DFT results

Compound & Space group & Method & Volume [Å³ per atom] & observed \\
\hline
CrB2 & P63/mmc & r2SCAN+rVV10 & 7.7 & CrB2 (P6/mmm): volume = 7.82 Å³/atom (diffraction) \\
Al4HfGeSi2O14 & Cm, monoclinic & DFT-PBEsol & 10.8 & - \\